Computed values

Pd-In compound PdIn in P6_3/mmc, No. 194; HSEsol+SOC (remark: without LO-TO splitting); top zone-centre optical mode 195 cm-1
NaGaSTe in Cc; r²SCAN+SOC; formation energy -0.9 eV/atom
titanium tantalum tungsten nitride (TiTa2W3N6) in P3m1, No. 156; PBEsol (remark: doubtful); intrinsic resistivity at 300 K 203 μΩ-cm
MgAs2O6 in P-31m, No. 162, -1.6% [11-20] uniaxial strain; HSE06; calculated minimum direct energy gap 5.769 eV; total energy per atom referenced to zero strain 2.659 meV/atom; σ_uniaxial (tensile > 0) -5.344 GPa
GeRu2O6 in P-31m, No. 162; LDA (remark: doubtful); formation energy -1.5 eV/atom
zinc-blende GaN in F-43m, No. 216; DD-r²SCANH; calculated minimum direct energy gap 3.330 eV [lab value: band gap 3.3 eV (zincblende, 0 K, direct)]
VTiTaO6 in P42nm; r2SCAN; formation energy -3.1 eV/atom
potassium silver chloride (K4AgCl5) in R-3m, No. 166; SevenNet-l3i5 (machine-learned potential); lowest zone-center optical phonon frequency (negative if imaginary) 32.66 cm-1
Ag in Fm-3m, -1.5% biaxial strain in the (111) plane; PBEsol; volume per atom 16 Å³/atom [lab value: unstrained Ag (Fm-3m): volume 17.05 Å³/atom (293 K, diffraction)]
Ni-Cu compound Ni2Cu in P-3m1, No. 164; PBEsol+SOC; calculated Eg 0.0 eV
copper oxide (CuO) in P4_2/mmc, No. 131; r2SCAN (remark: without LO-TO splitting); top zone-centre optical mode 541 cm-1 [lab value: CuO (monoclinic tenorite, C2/c): highest zone-centre phonon 633.5 cm⁻¹ (powder, in situ Raman)]
Sr-Ca-Cd compound SrCaCd2 in Amm2, No. 38; PET-OMat-S (machine-learned potential); formation energy -0.3 eV/atom